{"compound": "trigonal WHfCN", "space_group": "P3m1", "method": "r2SCAN+D3(BJ)-ATM", "volume [Å³ per atom]": 11}
{"compound": "wurtzite BP", "space_group": "P63mc", "experiment": "BP (zinc blende, F-43m): highest zone-centre phonon 794 cm⁻¹ (300 K, Raman scattering)", "method": "PBEsol", "remark": "without LO-TO splitting", "highest zone-center phonon frequency [cm⁻¹]": 808}
{"compound": "rock-salt CsBr", "space_group": "Fm-3m", "method": "PBEsol", "remark": "doubtful", "hole mass (harmonic mean over directions) [m_e]": 1.380}
{"compound": "cubic Fe", "space_group": "Fm-3m", "method": "PW91", "remark": "doubtful", "density of states within about 0.4 eV of the Fermi level [states/eV per atom]": 1.630}
{"compound": "orthorhombic Al3Hf", "space_group": "Fmmm", "experiment": "Al3Hf (I4/mmm): density 6.31 g/cm³ (X-ray)", "method": "PBEsol", "lattice constant a [Å]": 5.534, "lattice constant b [Å]": 5.535, "lattice constant c [Å]": 8.846, "density [g/cm³]": 6.359, "mean distance to the nearest neighbour [Å]": 2.767, "mean distance from Hf to its 12 nearest neighbours [Å]": 2.891}
{"compound": "wurtzite CdSe", "space_group": "P63mc", "experiment": "thermal conductivity 0.063 W/(cm K) (300 K), thermal conductivity 6.2 W/(m K) (hexagonal, point group 6mm, single crystal, in the basal plane, 293 K), thermal conductivity 6.9 W/(m K) (hexagonal, point group 6mm, single crystal, along c, 293 K)", "method": "PBEsol", "lowest optical phonon at the zone centre (negative if imaginary) [cm⁻¹]": 29.81, "mean lattice thermal conductivity at 300 K [W/(m K)]": 7.580, "lattice thermal conductivity across the c axis at 300 K [W/(m K)]": 7.299, "lattice thermal conductivity along the c axis at 300 K [W/(m K)]": 8.143, "mean lattice thermal conductivity at 300 K with a single isotope of each element [W/(m K)]": 7.794}
{"compound": "zinc-blende AlP", "method": "PET-OMat-S (machine-learned potential)", "volume [Å³ per atom]": 21}
{"compound": "tetragonal NiZr2", "space_group": "I4/mcm", "system": "[100] axis strained uniaxially by +2.4%", "method": "EAM (force field)", "energy relative to the unstrained cell [meV/atom]": 1.232, "uniaxial stress, positive in tension [GPa]": 0.963}
{"compound": "famatinite Cu3SbS4", "space_group": "I-42m", "system": "at 12 gigapascals", "experiment": "Cu3SbS4 (I-42m) at ambient pressure: volume 19.49 Å³/atom (diffraction)", "method": "PBE", "volume [Å³ per atom]": 18}
{"compound": "BAl2P2As", "space_group": "P3m1", "method": "PBEsol", "calculated smallest direct gap [eV]": 1.205}
{"compound": "trigonal GaScYN3", "space_group": "P3m1", "system": "-1.5% (0001) biaxial strain", "method": "PBEsol", "volume [Å³ per atom]": 11}
{"compound": "rutile SnO2", "system": "+3% (001) biaxial strain", "experiment": "unstrained SnO2 (P42/mnm): band gap 3.64 eV", "method": "GW (G0W0@PBE)", "calculated smallest direct gap [eV]": 1.914}
{"compound": "tetragonal LiKTe", "space_group": "P4/nmm", "system": "[001] axis strained uniaxially by +1%", "method": "PET-OMat-S (machine-learned potential)", "mean lattice thermal conductivity at 300 K [W/(m K)]": 1.805, "lattice thermal conductivity across the c axis at 300 K [W/(m K)]": 2.128, "lattice thermal conductivity along the c axis at 300 K [W/(m K)]": 1.160, "mean lattice thermal conductivity at 300 K with a single isotope of each element [W/(m K)]": 1.855}
{"compound": "cubic Ca4SeS3", "space_group": "Pm-3m", "method": "PET-OMAD-S (machine-learned potential)", "transverse speed of sound in a polycrystal [km/s]": 3.572, "elastic Debye temperature [K]": 413.7}
{"compound": "hexagonal TiZrN2", "space_group": "P-6m2", "method": "PBEsol", "resistivity times mean free path, ρλ (in the basal plane) [10⁻¹⁶ Ω m²]": 22.75, "resistivity times mean free path, ρλ (along c) [10⁻¹⁶ Ω m²]": 8.023}
{"compound": "tetragonal OsRuSi2", "space_group": "P4/mmm", "method": "PET-OMAD-S (machine-learned potential)", "volume [Å³ per atom]": 12}